Simulation summary

Compound & Space group & experiment & Method & Result \\
\hline
Ag$_{14}$AuSn & Amm2 & - & DFT-r2SCAN & average volume per atom 17.7 Å³ per atom \\
HfFe$_6$Ge$_6$ & P6/mmm & ordered moment 1.9 μB (for Fe, at a low temperature, by neutron diffraction, on a powder) & DFT-r2SCAN & largest local spin moment inside an integration sphere 2.52 μ_B; energy of the lowest competing magnetic order relative to the lowest altermagnetic order -291 meV per magnetic atom \\
LaY$_3$N$_4$ & P2/c & - & r2SCAN with spin–orbit coupling & valence-band spin splitting Δ$_v$ 0.00 meV; spin-splitting parameter α of the valence band 0.00 eV Å; magnitude of the conduction-band spin splitting 0.00 meV; conduction-band spin-splitting coefficient α 0.00 eV Å \\
Ba$_2$Sr$_2$Bi$_2$S & I4/mmm & - & r2SCAN+rVV10 & DOS effective mass m$_d$* of the conduction band 0.34 m_e; CB effective density of states at 300 K 5e+18 cm⁻³; splitting between the lowest and second-lowest conduction bands 0.48 eV; effective mass (holes) 0.60 m_e; m$_{dh}$* 1.5 m_e; effective DOS N$_v$ (T = 300 K) 4.4e+19 cm⁻³ \\